r2SCAN+U run on CsCr(CO3)2 (R-3, No. 148) finished: calculated minimum direct band gap = 3.27 eV
a Pourbaix diagram (r2SCAN, with tabulated energies of ions and oxides) run on β-manganese dioxide (P4_2/mnm, No. 136) finished: highest energy above the Pourbaix hull at pH 2 for potentials from 0.9 to 1.5 V = 0.27 eV/atom
r2SCAN+rVV10 run on CsCuSe (Cmce, No. 64) finished: density = 5.20 g/cc, E_hull (compound itself excluded from the hull) = 31 meV atom⁻¹, cohesive energy = 3.34 eV/atom
r2SCAN run on Y2CuO4 (I4/mmm, No. 139) finished: density = 5.90 g/cc, E_hull (compound itself excluded from the hull) = 29 meV atom⁻¹, cohesive energy = 6.31 eV/atom
r2SCANh run on Na5Li3Ti2S8 (C2/c, No. 15) finished: calculated minimum direct band gap = 3.40 eV, density = 2.18 g/cc, E_hull (compound itself excluded from the hull) = -12 meV atom⁻¹
HSE06 run on Rb2TlFeF6 (Fm-3m, No. 225) finished: spin-alignment-induced bandgap narrowing in HSE06 = 0.29 eV, FM-state bandgap (HSE06) = 3.34 eV
PBE run on HoWC2 (Pnma, No. 62) finished: bulk modulus B0 = 212 GPa
DD-r2SCANH with spin-orbit coupling run on LiSrScF6 (P321, No. 150) finished: calculated band gap Eg = 13.0 eV
r2SCAN run on Y2NiGe2 (C2/m, No. 12) finished: V/N = 20 Å^3/atom
HSE06 run on Tb5O4(SeO3)2Cl3 (C2/m) (remark: 4f moments left out) finished: net spin moment = 0.0 μB/atom
r2SCAN+rVV10 run on Ag2AuAsS4 (Pmn21) finished: density = 5.88 g/cc, E_hull (compound itself excluded from the hull) = 78 meV atom⁻¹, cohesive energy = 3.26 eV/atom
r2SCAN+rVV10 run on Sr2ZnSb2 (Pmma, No. 51) finished: density = 5.09 g/cc, E_hull (compound itself excluded from the hull) = 40 meV atom⁻¹, cohesive energy = 3.21 eV/atom, DOS at the Fermi level = 0.10 per eV per atom
r2SCAN run on Sr2CuPtO6 (I4/m) finished: density = 7.25 g/cc, E_hull (compound itself excluded from the hull) = 58 meV atom⁻¹, cohesive energy = 4.65 eV/atom, DOS at the Fermi level = 0.38 per eV per atom
r2SCAN+rVV10 run on RaCdSnTe4 (I-4, No. 82) finished: density = 5.79 g/cc, E_hull (compound itself excluded from the hull) = 39 meV atom⁻¹, cohesive energy = 3.15 eV/atom
r2SCANh run on CaBiO3 (R3, No. 146) finished: V/N = 15 Å^3/atom
r2SCAN+D4 run on (H2SO4)(N3S4)(HSO4) (P1, No. 1) finished: net spin moment = 0.0 μB/atom
DD-RSH-CAM with spin-orbit coupling run on perovskite LuGaO3 finished: calculated bandgap difference (lowest direct − fundamental, DD-RSH-CAM) = 0.00 eV
PBEsol run on Tl5AsS4 (Cmc2_1, No. 36) finished: V/N = 28 Å^3/atom
r2SCAN run on LaPdAl2 (Cmcm, No. 63) finished: bulk modulus B0 = 81 GPa
r2SCAN+U run on LaTiO3 (lanthanum titanium trioxide) (R-3c, No. 167) finished: max. atomic moment = 0.64 Bohr magnetons, magnetization = 0.00 T, E(lowest non-FM order) − E(FM) = -20 meV per magnetic atom [lab value: LaTiO3 (Pnma): ordered moment = 0.45 μB (for Ti, 10 K, G-type antiferromagnet, powder neutron diffraction); LaTiO3 (phase not stated): saturation moment per atom = 0.0014 μB (4.2 K, weak ferromagnet)]
r2SCAN+rVV10 run on FeGe2I6 (C2/m, No. 12) finished: net spin moment = 0.4 μB/atom
r2SCAN+U run on VO2 (vanadium dioxide) (P4/nmm, No. 129) finished: formation energy per atom = -2.3 eV/atom [lab value: VO2 (P21/c): formation enthalpy = -172 kcal/mol (298 K)]
PBE run on GdPtZn (Pnma) finished: bulk modulus B0 = 97 GPa
r2SCAN+U run on AlMoO3 (P6_3/mmc, No. 194) finished: net spin moment = 0.0 μB/atom